Simulation summary

sulvanite-type Cu₃NbSe₄, structure from r2SCAN relaxation
functional: HSE06 with spin-orbit coupling
calculated band gap: 2.16 eV
experiment: band gap 2.13 eV (optical)